Simulation summary

crystal	symmetry	system	functional	result	observed
NiO	No. 225	on the r2SCAN+U structure	r2SCAN+U with independent particles and HSE06's gap, at 589 nm	refractive index 2.25; Δn 0.00147	refractive index = 2.37 (293 K), size of the birefringence = 0.003 (at 590 nm, thin layer, single antiferromagnetic domain below Néel temperature, optic axis [111], approximate)
HoVO4	I41/amd	-	r2SCAN+rVV10	a-axis lattice constant 7.064 Å; unit-cell edge length c 6.239 Å	a = 7.123, c = 6.289 Å (zircon, powder XRD)
EuKGeS₄	No. 4	-	optB86b-vdW	a-axis lattice constant 6.648 Å; length of lattice vector b 6.472 Å; unit-cell edge length c 8.632 Å; angle between the a and c axes 108.00 degrees	-
CsGdCdSe3	Cmcm	-	HSEsol	calculated electronic band gap 3.0 eV	band gap = 2.6 eV (single crystal, (010) face)
ZrB₁₂	No. 225	-	r2SCAN+rVV10	c33 452 GPa; c44 269 GPa; c66 269 GPa	C44 = 265 GPa (low-temperature measurement)
LuMnO3	P63cm	-	DFT (r2SCAN)	shear modulus (isotropic average) 80.9 GPa; ν (polycrystalline) 0.296; c12 123 GPa; c13 122 GPa; c33 338 GPa; c66 58.9 GPa	-
perovskite FeYbO₃	-	-	DFT (r2SCAN)	a-axis lattice constant 5.562 Å; length of lattice vector b 7.538 Å; unit-cell edge length c 5.220 Å	a = 5.557, b = 7.57, c = 5.233 Å (diffraction, on the paper's own axes)
CdI2-type CoBr₂	-	-	DFT (r2SCAN)	shear modulus (isotropic average) 9.50 GPa; E (polycrystalline average) 24.1 GPa; ν (polycrystalline) 0.266; c11 66.7 GPa; c12 23.9 GPa; c13 3.9 GPa	-